When Ge2C [P3m1] is calculated with LDA, the volume is 14.3 Å³/atom.
When WPbO4 [Pnna, orthorhombic] is calculated with LDA, the volume is 13.4 Å³/atom. Experiment gives WPbO4 (I41/a) a volume of 14.89 Å³/atom (diffraction).
When T1-Mo5Si3 (+3% biaxial strain in the (110) plane) is calculated with PET-OMat-S (machine-learned potential), the volume is 15.0 Å³/atom. In the lab, unstrained Mo5Si3 (I4/mcm) shows a volume of 14.17 Å³/atom (diffraction).
We ran Stillinger-Weber (force field) on CdZnSeTe [P3m1, trigonal] (+0.75% biaxial strain in the (11-20) plane) and found that its volume is 28.3 Å³/atom.